Calculated properties

We ran HSE06@PBE on a 2D form of orthorhombic GeS (2 layers) and found that its calculated band-gap energy is 2.27 eV. Experimentally, GeS (Pnma) has a band gap of 1.6 eV (nanostructure, 60 layers, absorption edge). We ran DFT-PBE on orthorhombic ordered W₀.₅Mo₀.₅Si₂ (100) in No. 65 (9.1 Å film) (remark: doubtful: it includes the strain energy of another functional's geometry) and found that its surface energy σ is 2.20 J m⁻². When rh-In₂O₃ is calculated with HSE06@PBE, the calculated minimum direct energy gap is 2.405 eV. In the lab, In2O3 (cubic, Ia-3) shows a band gap of 2.8 eV (direct). We ran DFT-PBE on orthorhombic SnGeCSiO₈ in No. 44 and found that its electron effective mass m* is 0.38 m_0. When triclinic Li₈SeS₃O₁₆ in No. 1 is calculated with DFT-PBE, the calculated band-gap energy is 4.83 eV. We ran HSE06@PBE on orthorhombic Ga₃PAs₂ (010) in No. 44 (17.8 Å film) and found that its calculated minimum direct energy gap is 1.866 eV. When W_Ta in rhombohedral TaTiC₂ in No. 166 (1 in 8) is calculated with DFT (r2SCAN), the energy of substitution is 1.76 eV. When As_Se (site 4 of 8) in a sheet of SnGeSb₄Se₈ (12.5% As) is calculated with LAK (remark: doubtful), the electron work function is 5.40 eV. We ran DFT-PBE on orthorhombic ordered W₀.₅Mo₀.₅ in No. 67 (remark: doubtful: it includes the strain energy of another functional's geometry) and found that its formation enthalpy is 0.02 eV/atom. We ran DFT-PBEsol on monoclinic ordered Sn₀.₀₆₂₅Si₀.₄₃₇₅Ge₀.₅ in No. 6 and found that its lattice parameter a is 6.865 Å, its b is 3.968 Å and its cell length c is 13.15 Å. When hexagonal ordered Sr₀.₅Ca₀.₅O (112̄0) in No. 187 (6.8 Å film) is calculated with DFT-PBEsol, the mean NN distance is 2.272 Å, the slab thickness between the outermost nuclei is 5.377 Å and the shortest interatomic distance d_min is 2.208 Å. We ran rVV10 on a sheet of Mo2Te3S in Cm (2 layers) (remark: doubtful) and found that its ionization energy is 4.45 eV. When Ga substituting for In in Au3In in Pmmn (12.5% Ga) is calculated with DFT (r2SCAN), the density of states N(E) averaged over approximately EF ± 0.4 eV is 0.286 states/eV per atom. We ran DFT-PBEsol on Ti2PBr in P-6m2 (remark: doubtful: the average over energy may be far from the value at the Fermi level itself, and can even change the other way) and found that its density of states N(E) averaged over approximately EF ± 0.4 eV is 0.431 states/eV per atom. We ran DFT-PBEsol on Zn substituting for Cu in CuZr2 in I4/mmm (1 in 9) and found that its lattice parameter a is 3.199 Å, its cell length c is 11.04 Å, its doped-site bond distance d_avg, averaged over the 12 nearest neighbours is 2.960 Å and its ΔV/V (per-atom volumes) is 0.569 %. When hexagonal IrRu in No. 187 is calculated with DFT-PBEsol (remark: doubtful: it includes the strain energy of another functional's geometry), the formation enthalpy is -0.03 eV/atom.